First-principles data

[HSE06@PBE] monoclinic GeSi2O6 (C2), neutral Ge-on-Si antisite defect, 36-atom simulation cell: theoretical widest band gap in the vicinity of the Fermi level = 6.439 eV, theoretical ε(lowest unoccupied) − ε(highest occupied) = 6.439 eV
[PBE] rhombohedral HfSn3S8 (R-3m), Cl substituting for S (next to 1 Hf and 2 Sn), with 12.5% chlorine: theoretical widest band gap in the vicinity of the Fermi level = 0.734 eV, theoretical ε(lowest unoccupied) − ε(highest occupied) = 0.000 eV
[PBE] hexagonal Na3Sb (P63/mmc), Zn substituting for Na (11-fold site), 1 in 18: theoretical widest band gap in the vicinity of the Fermi level = 0.319 eV, theoretical ε(lowest unoccupied) − ε(highest occupied) = 0.000 eV [experimental value: Na3Sb (hexagonal, Na3As type, P63/mmc): band gap 1.1 eV (n-type)]
[r²SCAN+D3(BJ)] zinc-blende germanium carbide (F-43m), P substituting for Ge, 1 in every 16 substituted: theoretical widest band gap in the vicinity of the Fermi level = 1.870 eV, theoretical ε(lowest unoccupied) − ε(highest occupied) = 0.000 eV
[revPBE] rutile hafnium(IV) oxide: theoretical widest band gap in the vicinity of the Fermi level = 3.821 eV, theoretical ε(lowest unoccupied) − ε(highest occupied) = 3.821 eV [experimental value: HfO2 (phase not stated): band gap 5.6 eV (approximate, gate dielectric)]
[PBE] AlScInN3 (P3m1), neutral Al vacancy, 24-atom cell (remark: doubtful: the moment doesn't fit the electron count, so bands are partly filled on this k-mesh): theoretical widest band gap in the vicinity of the Fermi level = 1.440 eV, theoretical ε(lowest unoccupied) − ε(highest occupied) = 0.000 eV
[HSE06] trigonal AlBP2 (P3m1), Ge substituting for B (site 3 of 3), 1 in every 9 substituted: theoretical widest band gap in the vicinity of the Fermi level = 0.371 eV, theoretical ε(lowest unoccupied) − ε(highest occupied) = 0.000 eV
[HSE06@PBE] Hf2GeSiO8 (I-4): theoretical widest band gap in the vicinity of the Fermi level = 6.542 eV, theoretical ε(lowest unoccupied) − ε(highest occupied) = 6.542 eV
[HSE06@PBE] GaP (R-3m), As substituting for P, under +0.75% of biaxial strain in the (0001) plane, 1 in 14: theoretical widest band gap in the vicinity of the Fermi level = 1.383 eV, theoretical ε(lowest unoccupied) − ε(highest occupied) = 1.383 eV [experimental value: undoped GaP (zincblende, F-43m): band gap 2.25 eV (indirect)]
[HSE06+D3(BJ)] Ba2GeSe2Te2 (P21/m): theoretical widest band gap in the vicinity of the Fermi level = 1.449 eV, theoretical ε(lowest unoccupied) − ε(highest occupied) = 1.449 eV
[PBE] H2CdO2, two-dimensional structure: theoretical widest band gap in the vicinity of the Fermi level = 2.177 eV, theoretical ε(lowest unoccupied) − ε(highest occupied) = 2.177 eV
[PW91] monoclinic ZrTi3O8 (Pm), F substituting for O (site 6 of 8), with 12.5% fluorine: theoretical widest band gap in the vicinity of the Fermi level = 3.279 eV, theoretical ε(lowest unoccupied) − ε(highest occupied) = 0.000 eV
[WC] orthorhombic lead aluminate (Ama2): theoretical widest band gap in the vicinity of the Fermi level = 3.960 eV, theoretical ε(lowest unoccupied) − ε(highest occupied) = 3.960 eV
[PBE+D3(BJ)] trigonal WMoS2Se2 (P3m1), Te substituting for S (next to 3 Mo), 1 in every 8 substituted: theoretical widest band gap in the vicinity of the Fermi level = 0.732 eV, theoretical ε(lowest unoccupied) − ε(highest occupied) = 0.732 eV [experimental value: WMoS2Se2 (alloy, P63/mmc): optical gap 1.74 eV (nanostructure, UV-Vis absorbance)]
[PBEsol] orthorhombic CdMg3SeTe3 (Pmm2), neutral Cd vacancy, 32-atom simulation cell: theoretical widest band gap in the vicinity of the Fermi level = 1.018 eV, theoretical ε(lowest unoccupied) − ε(highest occupied) = 1.018 eV
[HSE06+D3(BJ)] trigonal Cu2InAlO4 (P-3m1), Pb substituting for Al, 1 in every 4 substituted (remark: doubtful: the moment doesn't fit the electron count, so bands are partly filled on this k-mesh): theoretical widest band gap in the vicinity of the Fermi level = 0.242 eV, theoretical ε(lowest unoccupied) − ε(highest occupied) = 0.000 eV, total spin magnetic moment of the cell = 0.772 Bohr magnetons, largest single-site spin moment (m_max) = 0.201 Bohr magnetons
[WC] elemental silicon-I, substitutional Al impurity, 1 in every 54 substituted: theoretical widest band gap in the vicinity of the Fermi level = 0.416 eV, theoretical ε(lowest unoccupied) − ε(highest occupied) = 0.000 eV [experimental value: undoped Si (Fd-3m): band gap 1.1 eV (bulk)]
[HSE06@PBE] rhombohedral Hf3Ge3N8 (R3), C substituting for N (next to 3 Hf), with 6.25% carbon (remark: doubtful): theoretical widest band gap in the vicinity of the Fermi level = 1.513 eV, total spin magnetic moment of the cell = 1 Bohr magnetons, largest single-site spin moment (m_max) = 0.161 Bohr magnetons
[PBE] MgCdZnO3 (P3m1): theoretical widest band gap in the vicinity of the Fermi level = 0.575 eV, theoretical ε(lowest unoccupied) − ε(highest occupied) = 0.575 eV
[r2SCAN] rhombohedral Cd2TiSnO6 (R3): theoretical widest band gap in the vicinity of the Fermi level = 2.779 eV, theoretical ε(lowest unoccupied) − ε(highest occupied) = 2.779 eV
[LAK] rutile TiO2 (P42/mnm), neutral C interstitial, 24-atom cell: theoretical widest band gap in the vicinity of the Fermi level = 2.160 eV, theoretical ε(lowest unoccupied) − ε(highest occupied) = 0.000 eV [experimental value: undoped TiO2 (rutile, P42/mnm): band gap 3.06 eV]
[PBE+D3(BJ)] hexagonal WMoS4 (P-6m2), vanadium substituting for W, 1 in every 4 substituted (remark: doubtful): theoretical widest band gap in the vicinity of the Fermi level = 0.598 eV [experimental value: undoped WMoS4 (alloy, P63/mmc): band gap 1.4 eV (photoluminescence at ambient conditions)]
[rev-vdW-DF2] Ge3Si4 (Cm), P substituting for Si (site 3 of 8), 12.5% P: theoretical widest band gap in the vicinity of the Fermi level = 0.247 eV, theoretical ε(lowest unoccupied) − ε(highest occupied) = 0.000 eV
[r²SCAN+D3(BJ)] WMo3S5Se3 (Pm), As substituting for S (site 3 of 5), 1 in 10: theoretical widest band gap in the vicinity of the Fermi level = 0.745 eV, theoretical ε(lowest unoccupied) − ε(highest occupied) = 0.000 eV
[PBEsol] ScGa2AlO6 (Cm), neutral Li interstitial, 30-atom cell: theoretical widest band gap in the vicinity of the Fermi level = 3.302 eV, theoretical ε(lowest unoccupied) − ε(highest occupied) = 0.000 eV
[PBEsol] corundum-type In2O3 (R-3c), Pb substituting for In, 1 in 12: theoretical widest band gap in the vicinity of the Fermi level = 0.518 eV, theoretical ε(lowest unoccupied) − ε(highest occupied) = 0.000 eV [experimental value: undoped In2O3 (rhombohedral (corundum-type), from the matched diffraction card and hexagonal indexing, R-3c): optical gap 3.08 eV (powder, UV-visible absorption)]
[HSE06] trigonal PtSSe (P3m1), neutral F interstitial, 24-atom simulation cell: theoretical widest band gap in the vicinity of the Fermi level = 0.337 eV, theoretical ε(lowest unoccupied) − ε(highest occupied) = 0.000 eV
[WC] Si2N2O (Cmc21), neutral Cu interstitial, 30-atom cell: theoretical widest band gap in the vicinity of the Fermi level = 2.107 eV, theoretical ε(lowest unoccupied) − ε(highest occupied) = 0.000 eV
[mBJ] hexagonal magnesium monosulfide (P6_3mc): theoretical widest band gap in the vicinity of the Fermi level = 5.056 eV, theoretical ε(lowest unoccupied) − ε(highest occupied) = 5.056 eV
[PBEsol+D3] rhombohedral Sb2Se2Te (R3m), Br substituting for Te, biaxial ε∥ = +2% on (0001), doping level 1/7 (remark: doubtful): theoretical widest band gap in the vicinity of the Fermi level = 0.302 eV
[HSE06] monoclinic SnGeO4 (P2/c): theoretical widest band gap in the vicinity of the Fermi level = 3.532 eV, theoretical ε(lowest unoccupied) − ε(highest occupied) = 3.532 eV
[HSE06@PBE] zinc-blende aluminum monophosphide, Ga substituting for Al, 1 in every 16 substituted: theoretical widest band gap in the vicinity of the Fermi level = 2.301 eV, theoretical ε(lowest unoccupied) − ε(highest occupied) = 2.301 eV [experimental value: undoped AlP (cubic, F-43m): band gap 2.42 eV]